{"compound": "LuAuO2", "space_group": "P63/mmc", "method": "r²SCAN", "direction-averaged hole mass mh (harmonic mean) [m0]": 0.708}
{"compound": "tetragonal Sn2CuIn", "space_group": "P4/mmm, no. 123", "method": "HSE12s", "remark": "doubtful", "mean carrier speed at the Fermi energy [10⁵ m/s]": 11.16}
{"compound": "orthorhombic KLiCu2Br4", "space_group": "I222, no. 23", "system": "+1% axial strain along [010] at fixed cross-section", "method": "r²SCAN", "lowest zone-center optical phonon frequency (negative if imaginary) [cm⁻¹]": 35.28}
{"compound": "LuMnNO", "space_group": "P4/mmm", "method": "HSE", "remark": "not the ground state", "highest spin magnetic moment among all atomic sites [μ_B]": 4.417}
{"compound": "tetragonal ScMnAsO", "space_group": "P4/nmm, no. 129", "system": "(001) biaxial strain, ε = +0.5%", "method": "GGA-PBEsol", "magnetic moment per atom [Bohr magnetons per atom]": 0.39}
{"compound": "rhombohedral NaAg2ScCl6", "space_group": "R-3, no. 148", "method": "PBEsol+SOC", "direction-averaged hole mass mh (harmonic mean) [m0]": 7.019}
{"compound": "GaS", "space_group": "R3m", "method": "r²SCAN+D3(BJ)", "unit-cell parameter a [Å]": 3.577, "unit cell dimension c [Å]": 23.19, "ρ [g/cm^3]": 3.947, "average distance from each atom to its closest neighbor [Å]": 2.326, "minimum Ga–neighbor distance d_min [Å]": 2.325, "lab value": "a = 3.601, c = 23.38 Å (3-layer polytype, powder, X-ray diffraction); GaS (hexagonal (lamellar), P63/mmc): density = 3.86 g/cm³"}
{"compound": "tetragonal MgIn8", "space_group": "I4/mmm, no. 139", "method": "HSE", "lowest zone-center optical phonon frequency (negative if imaginary) [cm⁻¹]": 30.35}
{"compound": "tetragonal ScPtAu", "space_group": "I4mm, no. 107", "method": "GGA-PBEsol", "incompressibility [GPa]": 153}
{"compound": "Heusler Fe2MnGa", "method": "PBEsol+DMFT", "remark": "not the ground state", "largest persistent d-electron local moment in the paramagnet [μ_B]": 2.910, "largest instantaneous d-shell magnetic moment [μ_B]": 3.224}
{"compound": "tetragonal LiSr2AgO4", "space_group": "P4/mmm, no. 123", "system": "[001] axis strained uniaxially by -1.5%", "method": "rVV10", "remark": "without LO-TO splitting", "highest Γ-point phonon frequency [cm⁻¹]": 540}
{"compound": "tetragonal Li2HgTe2", "space_group": "I4/mmm, no. 139", "method": "PBEsol+D3(BJ)", "remark": "doubtful: the gap is so narrow that the bands may be crossed or inverted", "theoretical Eg (direct) [eV]": 0.067}